Simulation summary

| crystal | symmetry | theory | result | expt. |
|---|---|---|---|---|
| BaIrAuBi2 | P21/m, No. 11 | r2SCAN+rVV10 | permittivity at 633 nm (ε1) -0.63; permittivity at 633 nm (ε2) 15 | - |
| NaCl-type SnSb | - | r2SCAN+rVV10 | volume 28.4 Å³/atom | volume = 28.79 Å³/atom (diffraction) |